Simulation summary

simple cubic tin by vdW-DF2 → volume 34.5 Å3/atom [lab value: Sn (I41/amd): volume = 27.06 Å³/atom (298 K, diffraction)]
magnesium sulfide (MgS) in P3m1, No. 156, +2% biaxial strain in (0001), no Poisson relaxation by r²SCAN → static relative permittivity 6.6 [lab value: unstrained MgS (rock salt, Fm-3m): static permittivity = 11]
GaAlSb2 in P-4m2 by optB88-vdW → computed energy gap 0.52 eV
AlGaN2 in Pmc21, No. 26, -3% [010] uniaxial strain, lateral dimensions fixed by r²SCAN → frequency of the lowest Γ-point optical mode (negative values denote imaginary frequencies) 149.8 1/cm, relative permittivity εr (electronic contribution, averaged over directions) 4.697, directionally averaged long-wavelength refractive index 2.167 [lab value: Al0.5Ga0.5N (alloy, P63mc): electronic permittivity = 4.4 (film, in the basal plane, infrared ellipsometry)]
Zn3MgO4 in Cm, No. 8, uniaxial [001] strain of +0.5% by HSE06@PBE → computed energy gap 3.12 eV [lab value: Mg0.25Zn0.75O (alloy, wurtzite, P63mc): band gap = 3.8 eV (film, 300 K, optical absorption)]
RbSrCrO3 in Cmce by PBE+U → volume 17.5 Å3/atom
NaPSSe in R3m, No. 160 by revPBE+D3(BJ) → computed minimum vertical band gap 1.213 eV
Al2Mo3Ti3C4 in P-3m1, No. 164 by PET-MAD-S 1.6 (machine-learned potential) (remark: without LO-TO splitting) → highest Γ-point phonon frequency 634 1/cm